Simulation summary

SevenNet-l3i5 (machine-learned potential) predicts that rhombohedral ordered Sn1.5Ge1.5N4 (R3) has a cell volume per atom of 13.6 Å³/atom.
DFT (LDA) gives orthorhombic AuPbAlAs2 (Pmmm) a volumetric mass density of 7.264 g/cm³, an average distance from each atom to its closest neighbor of 2.668 angstrom, a lattice constant a of 3.691 angstrom, a cell length b of 4.979 angstrom, a length of lattice vector c of 7.226 angstrom and an average distance from the Au site to its 4 nearest neighbors of 2.628 angstrom.
PET-OMAD-S (machine-learned potential) gives tetragonal Li2Ga5 (P4/mbm) (remark: without LO-TO splitting) a highest optical phonon frequency at Γ of 367 cm⁻¹.
PBE+rVV10L predicts that Mo3CrN4 (P-3m1) (+1.6% uniaxial strain along [1-100], other dimensions held) has a mean density of states in a window of roughly ±0.2 eV centred on EF of 0.581 states/eV per atom.
DFT-PBEsol predicts that orthorhombic ordered InTe0.5S0.5 (Ima2) ((001) biaxial strain, ε = -2.4%) has a strain energy of 6.280 meV per atom and an average in-plane normal stress (+ tensile, − compressive) of -1.539 GPa.
DFT-PBEsol gives CaCdS2O8 (Amm2) (-1.2% uniaxial strain along [100]) an electron effective mass m* of 0.51 m₀.
PBE+D3(BJ) predicts that rhombohedral Sb2SSeTe (R3m) has a direction-averaged hole mass mh (harmonic mean) of 0.213 m₀.
DFT (LDA) gives rhombohedral Ca2N (R-3m) a cell volume per atom of 22.3 Å³/atom. Measurements on it find a volume of 24.02 Å³/atom (298 K, diffraction).
PBE+D3 gives C (Fd-3m) (-3% biaxial strain in the (001) plane) a direction-averaged hole mass mh (harmonic mean) of 0.330 m₀, a strain energy of 39.05 meV per atom and an average in-plane normal stress (+ tensile, − compressive) of -38.75 GPa. As measured, unstrained C (diamond, Fd-3m) has a hole mass of 0.75 m_e (300 K, density-of-states).
GFN1-xTB (tight binding) predicts that monoclinic Ga4Al4P3As5 (Pm) (ε_[010] = +1.6%, uniaxial) has a strain energy of 1.567 meV per atom and an axial stress under uniaxial loading (tensile positive) of 1.378 GPa.
DFT-PBEsol predicts that monoclinic Tl2Y2S3O (Pm) ((001) biaxial strain, ε = +1%) has a cell volume per atom of 23.9 Å³/atom.
EAM (force field) gives FeCoPd2 (I-4m2) a cell volume per atom of 13.2 Å³/atom.
PET-OMAD-S (machine-learned potential) predicts that Mg2CdZnTe4 (P1) has a Hill shear modulus of 13.62 GPa, an E_VRH of 36.52 GPa, a max. Γ phonon freq. (computed cell) of 268.7 cm⁻¹ and a ΔE relative to the Pm ordered structure (46% unlike pairs) of 0.601 meV per atom.
DFT-PBE predicts that monoclinic SnPtTe4 (P2/m) has a mean density of states in a window of roughly ±0.2 eV centred on EF of 0.370 states/eV per atom.
MS2 predicts that orthorhombic ScPb2NbO6 (Amm2) has a cell volume per atom of 13.9 Å³/atom.
DFT-PBEsol predicts that rhombohedral Cu2HN (R3m) has a calculated VBM–CBM gap of 0.00 eV.
PET-OMat-S (machine-learned potential) predicts that Mo6PbSe4S4 (P-1) has a B0 of 52 GPa.
DFT (LDA) gives a 2D form of CoSe a work function φ of 4.43 eV.
DFT-PBE gives K2MgHfO4 (C2/m) (-2% uniaxial strain along [001]) a cell volume per atom of 13.9 Å³/atom.
rev-vdW-DF2 gives trigonal Sc2Ge2Te5 (P-3m1) (ε_[1-100] = -3%, uniaxial) a mean transverse normal strain of 0.744 %.
MACE-MPA-0 (machine-learned potential) gives HfSiS (P4/nmm) (+2% biaxial strain in the (001) plane, other dimensions held) a strain energy of 14.61 meV per atom and an average in-plane normal stress (+ tensile, − compressive) of 6.698 GPa.
DFT-PBEsol gives trigonal Si3P4 (P31c) an elastic-constant Debye temperature TD of 453.6 K.
DFT (r2SCAN) predicts that tetragonal Ca2ScNbO6 (P4/mmm) (remark: doubtful) has an electron effective mass m* of 0.45 m₀.
DFT-PBE predicts that Nb2RhGa (Pmmm) has a mean density of states in a window of roughly ±0.2 eV centred on EF of 0.600 states/eV per atom and a mean magnitude of the group velocity on the Fermi surface of 4.876 10⁵ m/s.